Computed values

Crystal, Space group, Method, Compression modulus [GPa], lab value
Gd2ReO5, P4/n, DFT (r2SCAN), 145, -
Nb4CrSi3, I4/mcm, DFT (PBEsol), 213, -
CuZnBeInSe4, I-4, r2SCAN+rVV10, 70, -
NiIr3Si2, P21/m, DFT (r2SCAN), 275, -
AlB2-type ScB2, P6/mmm, DFT (r2SCAN), 196, "bulk modulus 196 GPa (powder, high-pressure X-ray diffraction)"
Cs2Sb4S7, C2/c, r2SCAN+rVV10, 20, -
NbMnCo4, F-43m, DFT (r2SCAN), 187, -
Ni2Pa3B2N3, I4/mmm, DFT (r2SCAN), 237, -
Ba3Sc2F12, P4/mbm, DFT (r2SCAN), 67, -
Sr2Au, Pnnm, DFT (r2SCAN), 23, -
NaYS2, R-3m, r2SCAN+rVV10, 51, -
CaAu3Ge, P4/nmm, r2SCAN+rVV10, 93, -
NaGd2Te3, Immm, DFT (r2SCAN), 44, -
LiV(PO4)F, P-1, r2SCAN+U, 88, -
CsTe4, P21/c, DFT (r2SCAN), 13, -
PaCl4F, I4/m, r2SCAN+rVV10, 16, -